At the DFT-LDA level, NbHfN₂ (P-6m2) (P = 15 GPa) shows a calculated energy band gap of 0.00 eV. According to DFT (PBE), WC-type NbN (+1% (0001) biaxial strain) has a calculated energy band gap of 0.00 eV. Measurements on unstrained NbN (Fm-3m) find a band gap of 0 eV (a metal, no gap). According to HSE06@PBE, Ca₂H₃PO₆ (P-62m) has a calculated energy band gap of 3.43 eV. At the HSEsol level, ScSbO₄ (Cmmm) shows a calculated energy band gap of 2.99 eV.